Computed values

## anti-NiAs-type NbN
LDA results
θ$_D$^el: 766.4 K
expt.: NbN (hexagonal epsilon-NbN, P63/mmc): Debye temperature = 738 K (ceramic, 300 K, from elastic constants, ultrasonic interferometry)